Calculated properties

At the r2SCAN meta-GGA level, Al incorporated on the In sublattice in tetragonal SrNi4In2 (space group #140) (1 in 8) shows a lattice parameter a of 7.810 Å, a unit-cell parameter c of 7.723 Å, a mean dopant-site bond length (CN = 8) of 2.512 Å and a relative change in volume per atom of -3.139 %.

According to DFT (PBEsol), a (010)-oriented film of Mn2Rh3Ge (about 13 Å thick (on the ordered crystal's own axes)) has a lattice parameter a of 4.244 Å, a b lattice parameter of 5.987 Å, an average distance from each atom to its closest neighbor of 2.526 Å and a thickness between the outermost atoms of 10.78 Å.

According to r2SCAN meta-GGA, Hf substituting for Y in Y3In3ZrTe8 (space group R-3m) (1 in 6) has a lattice parameter a of 8.559 Å, a unit-cell parameter c of 24.23 Å, a mean dopant-site bond length (CN = 6) of 2.938 Å and a relative change in volume per atom of -1.957 %.

According to r2SCAN meta-GGA, In incorporated on the Al sublattice in tetragonal MoCo3Al2 (space group #123) (12.5% In) has a lattice parameter a of 2.757 Å, a unit-cell parameter c of 9.474 Å, a mean dopant-site bond length (CN = 8) of 2.527 Å and a relative change in volume per atom of 2.578 %.

According to r2SCAN meta-GGA, In substituting for Hf in Hf3Zn3N (space group Fd-3m) (1 in 12) has a lattice parameter a of 11.98 Å, a mean dopant-site bond length (CN = 2) of 2.459 Å and a relative change in volume per atom of 0.871 %.

According to r2SCAN meta-GGA, tetragonal Y2Pd2Ga (space group #127) has a lattice parameter a of 7.541 Å and a unit-cell parameter c of 3.689 Å.

At the r2SCAN meta-GGA level, Zn substituting for Ag in AgAlS2 (space group P3m1) (1 in 9) shows a lattice parameter a of 3.538 Å, a unit-cell parameter c of 6.762 Å, a mean dopant-site bond length (CN = 4) of 2.430 Å and a relative change in volume per atom of -0.108 %.

According to DFT (PBEsol), tetragonal U2Pt2In (space group #136) has a lattice parameter a of 7.394 Å, a unit-cell parameter c of 7.495 Å, a volumetric mass density of 15.90 g/cm³, an average distance from each atom to its closest neighbor of 2.818 Å and a closest atom–atom distance of 2.615 Å. As measured, it has a = 7.695, c = 7.368 Å (tetragonal Zr3Al2-type, single crystal, x-ray diffraction).

At the DFT (PBEsol) level, Co incorporated on the Ru sublattice (next to 4 Mo, 4 Ni and 4 Ru) in orthorhombic MoRu4Ni3 (space group #25) (1 in 16) shows a lattice parameter a of 2.667 Å, a b lattice parameter of 8.326 Å, a unit-cell parameter c of 4.484 Å, a mean dopant-site bond length (CN = 12) of 2.584 Å and a relative change in volume per atom of -0.902 %.

According to r2SCAN meta-GGA, monoclinic In4Al4P7As (space group #6) has a lattice parameter a of 6.996 Å, a b lattice parameter of 4.033 Å and a unit-cell parameter c of 13.42 Å.

At the r2SCAN meta-GGA level, In2AlPSb2 (space group Cm) shows a lattice parameter a of 14.47 Å, a b lattice parameter of 4.363 Å and a unit-cell parameter c of 12.37 Å.

At the r2SCAN meta-GGA level, Ni substituting for Li in Li2Ba2ZrS5 (space group C2/m) (1 in 6) shows a lattice parameter a of 13.66 Å, a b lattice parameter of 4.032 Å, a unit-cell parameter c of 9.437 Å, a mean dopant-site bond length (CN = 4) of 2.301 Å and a relative change in volume per atom of -1.618 %.